Calculated properties

| Crystal | Symmetry | System | Theory | Remark | net spin moment [μB per atom] | experiment |
|---|---|---|---|---|---|---|
| Co3Ir3W2 | Pm | - | AM05 | - | 0.05 | - |
| μ-Co7Nb6 | - | at 20 GPa | r2SCAN | doubtful: two programs disagree under PBEsol | 0.24 | - |
| double perovskite OsCuBa2O6 | - | (001) in-plane biaxial strain of -4.5%, no out-of-plane cell relaxation | r2SCAN | - | 0.17 | - |
| GaMnRh2 | Fm-3m | - | LAK | - | 1.12 | - |
| nickel titanate | R32 | ordering with R32 symmetry, 88% of pairs unlike | HSE06 | not the ground state | 0.40 | NiTiO3 (R-3): saturation moment per atom = 0.446 μB (in a saturating field, 1.5 K, pulsed-field magnetisation) |
| Ba2MnMoO6 | P4/mmm | - | HSE06 | - | 0.43 | - |
| CoPt7 | Fm-3m | +2% biaxial strain in the (001) plane, other dimensions held | LDA | doubtful | 0.46 | - |
| Pd3PtFe4 | P4/mmm | cell parameters taken from Fe4CoPd3 | r2SCAN | - | 1.76 | - |
| SnNiNa2O4 | P2/m | uud state | PBEsol | - | 0.08 | - |
| GaCo6MgC2 | Fm-3m | uniaxial strain ε = +3% along [111] | PBEsol | - | 0.09 | - |
| Al4Ag2PtCo | P4mm | - | PBEsol | - | 0.07 | - |
| GaFe6Ge | P-6m2 | - | r2SCAN | - | 1.89 | - |
| Hf2MnCo3 | P63/mmc | - | TM | not the ground state; doubtful: the result may owe much to the strain of another method's geometry | 0.63 | - |
| CrAsS4 | C2/m | input structure: variant 2 in space group C2/m | TASK | - | 0.44 | - |
| Lu2IrCrO8 | Cmmm | - | HSE06 | - | 0.25 | - |
| MnTaSe5 | P2_1/m | AFM stacking of FM (010) layers | r2SCAN+rVV10 | - | 0.00 | - |